Computed values

Within PET-OMat-S (machine-learned potential), FeCoNi (P3m1) is found to have a bulk modulus of 168 GPa. In the lab, FeCoNi (alloy, Fm-3m) shows a bulk modulus of 177 GPa (from single-crystal sound velocities).
YGa2AlN4 (yttrium gallium aluminum nitride) (P-42m, #111) was studied in PBEsol, where its bulk modulus equals 163 GPa.
TiCo2Hg (Fm-3m) was studied in r2SCAN (remark: doubtful: the run may have ended in a false, metastable or unconverged electronic or spin state), where its bulk modulus equals 191 GPa.
Within PBEsol, ZnInPS (R3m, #160) is found to have a bulk modulus of 68 GPa.
rock-salt ScSb (Fm-3m, #225) was studied in LDA, where its bulk modulus equals 77 GPa. In experiments on it, the bulk modulus is 58 GPa.
GaBPAs (P3m1, #156) was studied in PET-MAD-S 1.6 (machine-learned potential), where its bulk modulus equals 98 GPa.
Mg2Zn3O5 (magnesium zinc oxide) (I-4m2, #119) was studied in rigid-ion Morse (force field), where its bulk modulus equals 138 GPa.
Within r2SCAN, B1 VC is found to have a bulk modulus of 325 GPa.
SnSiO4 (P2, #3) was studied in MACE-MPA-0 (machine-learned potential), where its bulk modulus equals 35 GPa.
Ca2InSb (Amm2) was studied in LDA, where its bulk modulus equals 45 GPa.
LiAlSi (P4/nmm) was studied in SevenNet-l3i5 (machine-learned potential), where its bulk modulus equals 35 GPa.
Within PET-OMat-S (machine-learned potential), Ga2CS (P3m1, #156) is found to have a bulk modulus of 76 GPa.
Within PET-OMat-S (machine-learned potential), FeRu intermetallic (Pm-3m, #221) (remark: not the ground state) is found to have a bulk modulus of 183 GPa.
Within PET-MAD-S 1.6 (machine-learned potential), InBP2 (P-4m2) is found to have a bulk modulus of 102 GPa.
GaAlSb2 (gallium aluminum antimonide) (P3m1, #156) was studied in PBE, where its bulk modulus equals 47 GPa.
Within PBEsol, Zn2STe (P3m1, #156) is found to have a bulk modulus of 61 GPa.